Computed values

At the LDA level, Heusler AlFe₂Mn (Fm3̄m) (remark: not the ground state) shows a volume per atom of 11 Å^3/atom.
Experimentally, unstrained AgIn2 (I4/mcm) has a volume of 22.17 Å³/atom (diffraction). At the LDA level, AgIn2 (R3m) (+1.5% uniaxial strain along [11-20]) (remark: doubtful: the cells may differ in a second way, such as a distortion that only some of them made, so their differences needn't come from the stated change) shows a volume per atom of 22 Å^3/atom.